Computed values

crystal, space group, system, method, remark, calculated band gap [eV], lab value
CdTiSeO6, P312, -, evGW0@PBEsol, -, 3.6, -
CrMoPt₈, #83, -, r2SCAN+rVV10, -, 0.0, -
Cd₂MnSe₃, #186, -, DFT (LDA), not the ground state, 0.0, -
GeIn₂N₄Zn, #6, -, DFT-PBEsol, -, 0.0, -
Cl₆Cs₂FrI₃, #12, -, DFT-HSE06, -, 3.5, -
Ge3S5Se, Cm, +3% biaxial strain in the (001) plane, DSH, -, 1.3, -
Cl₆Na₂PbSn, #146, -, DFT-HSE06, -, 4.2, -
F₆FeV, #148, -, DFT-HSE06, doubtful, 2.5, -
N₂NbTiZr₂, #38, -, DFT-r2SCAN, -, 0.0, -
S₃SnSr, #62, -, HISS, -, 1.7, -
Br₅In₄Tl, #71, -, DFT-HSE06, -, 2.1, -
Ba₂In, #140, -, DFT-HSE06, -, 0.0, -
BiGeY, #63, -, HSEsol, -, 0.0, -
As₂AuGe, #12, at 20 GPa, BLYP, -, 0.0, -
GaGe₃SbTe₆, #160, -, DFT-HSE06, -, 0.0, -
AuCaLaPd, #38, on the lattice of CaLaPdCu, WC, -, 0.0, -
C₂SiTi, #186, "-4.5% biaxial strain in the (10-10) plane, other dimensions held", DFT-PBEsol, -, 0.9, -
HfO2, P42/nmc, -, DFT-r2SCAN, -, 5.3, HfO2 (phase not stated): band gap = 5.8 eV (approximate value)
LiH, R3m, -, DFT-HSE06, -, 4.3, -
Mo₃S₆Te₂Ti, #156, -1.5% biaxial strain in the (0001) plane, HSE06+D3(BJ), -, 0.0, -
rhombohedral Se, R-3, -, DD-PBE0, -, 2.3, band gap = 1.9 eV (rhombohedral (Se6 rings))
InN₄ScY₂, #123, -, HSEsol, -, 0.6, -
PSnSr, #11, -, DFT-HSE06, -, 0.0, "PSnSr (P4/nmm): band gap = 0 eV (a metal, no gap)"
Al₄NPSb₂, #6, -, TASK, -, 0.0, -
Au₃TaTe₄, #215, -, GW (G0W0@r2SCAN), -, 1.7, -
LaPd₄Zn, #65, -, AM05, -, 0.0, -
Hg₅MgSe₄Te₂, #156, +1% biaxial strain in the (0001) plane, LC-ωPBE, -, 4.2, -
Au₃Ga₄Pt, #123, -, DFT (LDA), -, 0.0, -
CuGeLu, #186, -, DFT-HSE06, -, 0.0, -
HfP₂V₃, #107, +1.5% biaxial strain in the (110) plane, HISS, -, 0.0, -
Sc2HfInC, P4/mmm, +1.5% uniaxial strain along [110], LDA+SOC, -, 0.0, -
Mo₅V₃, #229, -, DFT-r2SCAN, -, 0.0, -